Al3 As3 In2 P2 (space group R3m, rhombohedral), (0001)-plane biaxial strain: -1%
functional: GFN1-xTB (tight binding)
volume per atom: 23 Å³/atom

Cr1 Mo2 W1 (space group P4/mmm, tetragonal)
functional: r2SCAN
volume per atom: 15 Å³/atom

cubic barium calcium tungstate
functional: BEEF-vdW
volume per atom: 15 Å³/atom
lab value: Ba2CaWO6 (I4/m): volume 14.81 Å³/atom (diffraction)

Mn2Ge (space group I4/mmm)
functional: PBEsol
volume per atom: 13 Å³/atom

lithium niobate-type zinc metagermanate
functional: BEEF-vdW
volume per atom: 10 Å³/atom

As3 Sb1 Sn2 Zn2 (space group C2, monoclinic), (001)-plane biaxial strain: -0.8%
functional: PET-MAD-S 1.6 (machine-learned potential)
volume per atom: 26 Å³/atom

AuCu2VSe4 (space group P-42m)
functional: r2SCAN
volume per atom: 23 Å³/atom

Al6 Ir4 Nb1 Ta1 (space group I4/mmm, tetragonal)
functional: HSE06
volume per atom: 14 Å³/atom

KNbO$_3$ (potassium niobate) (space group Amm2, orthorhombic)
functional: SevenNet-0 (machine-learned potential)
volume per atom: 14 Å³/atom
lab value: volume 12.94 Å³/atom (diffraction)

delafossite copper gallium oxide
functional: PET-OMAD-S (machine-learned potential)
volume per atom: 11 Å³/atom
lab value: volume 11.32 Å³/atom (diffraction)

LiInSe$_2$ (lithium indium diselenide) (space group P-4m2, tetragonal)
functional: r²SCAN50
volume per atom: 25 Å³/atom

Al1 Ga3 N1 P3 (space group Pmm2, orthorhombic)
functional: r2SCAN
volume per atom: 18 Å³/atom

Mg1 Se2 Zn1 (space group R-3m, rhombohedral)
functional: PBEsol
volume per atom: 19 Å³/atom

Ti (space group P6/mmm)
functional: MEAM (force field)
volume per atom: 18 Å³/atom
lab value: Ti (P63/mmc): volume 17.66 Å³/atom (diffraction)

Cu1 Pt1 Zn2 (space group Cmmm, orthorhombic)
functional: PBEsol
volume per atom: 13 Å³/atom

wurtzite boron phosphide, (10-10)-plane biaxial strain: +0.5%
functional: GFN1-xTB (tight binding)
volume per atom: 12 Å³/atom
lab value: unstrained BP (F-43m): volume 11.77 Å³/atom (diffraction)

VSe (vanadium monoselenide) (space group P6$_3$/mmc, hexagonal), (0001)-plane biaxial strain: -1.6%
functional: PBEsol
remark: not the ground state
volume per atom: 16 Å³/atom
lab value: unstrained VSe (P63/mmc): volume 16.59 Å³/atom (diffraction)

Ag2 Ba1 F8 Ti1 (space group P2/m, monoclinic)
functional: LDA
volume per atom: 14 Å³/atom

Mg4ZnO5 (space group R-3m), at 12 GPa
functional: rigid-ion Morse (force field)
volume per atom: 9 Å³/atom

Ag1 Cu1 Sc2 (space group P4/mmm, tetragonal)
functional: MACE-MPA-0 (machine-learned potential)
volume per atom: 19 Å³/atom

Cr1 S6 V2 (space group P-31m, trigonal)
functional: r²SCAN+rVV10
volume per atom: 18 Å³/atom

Ag2 Be1 Ge1 Se1 Te3 (space group P1, triclinic), (001)-plane biaxial strain: +1.5%
functional: PET-OMAD-S (machine-learned potential)
volume per atom: 27 Å³/atom

B2 ScAl
functional: HSE06
volume per atom: 19 Å³/atom

Al2 Zn1 Zr1 (space group Cmmm, orthorhombic)
functional: HSE06
volume per atom: 17 Å³/atom

Cd3MgS2Te2 (space group R3m)
functional: BEEF-vdW
volume per atom: 31 Å³/atom

gamma-molybdenum monocarbide, (10-10)-plane biaxial strain: +2%
functional: PET-OMAD-S (machine-learned potential)
volume per atom: 10 Å³/atom

Ni2 Sn1 Y2 (space group Immm, orthorhombic)
functional: r2SCAN
volume per atom: 20 Å³/atom

LiSr2AsO (space group P4/mmm)
functional: HSE06
volume per atom: 21 Å³/atom

NiAs-type barium oxide
functional: MACE-MPA-0 (machine-learned potential)
volume per atom: 22 Å³/atom

Al1 Ga1 (space group R-3m, rhombohedral)
functional: r2SCAN
volume per atom: 17 Å³/atom

Ta3Ru (space group Pm-3n)
functional: LAK
volume per atom: 18 Å³/atom

Co3 Rh1 Ru2 Ta2 (space group C2/m, monoclinic)
functional: PBEsol
volume per atom: 13 Å³/atom